First-principles data

formula; symmetry; system; method; remark; net magnetic moment [μB per atom]; experiment
CdCoO2; P-4m2; +1% uniaxial strain along [110]; DFT-PBE; -; 0.00; -
tetragonal Li2Ag4CoO4; P4_2/nmc; -; PBE+U; -; 0.28; -
tetragonal Mn3PtN; P-4m2; (001) plane strained biaxially by -3.6%, remaining dimensions unchanged; DFT-PBEsol; -; 0.00; -
orthorhombic Ag2TlVF7; Imma; -; PBE+U; -; 0.12; -
V2S2SeTe; P3m1; on the lattice of Mo2S2SeTe; DFT-r2SCAN; -; 0.32; -
LiCoF4; P21/c; +2% uniaxial strain along [100]; RPBE; not the ground state; 0.67; -
orthorhombic Cr2PI; Pmn2_1; -; DFT-PBE; -; 0.00; -
cubic FeNi2; Fd-3m; -; DFT (LDA); -; 1.27; FeNi2 (alloy, Fm-3m): saturation moment per atom 1.444 μB (2 K, SQUID)
rhombohedral Li3Ni3TeO8; R-3m; -0.8% biaxial strain parallel to (0001); DFT-PBEsol; -; 0.33; -
La2Fe2In; P4/mbm; -; DFT-PBE; -; 0.69; -
orthorhombic MnPtPdNi; Pmmm; -; TPSS; -; 1.20; -
orthorhombic Mn7FeNi8; Fmmm; +0.5% [100] uniaxial strain; DFT-PBE; -; 2.15; -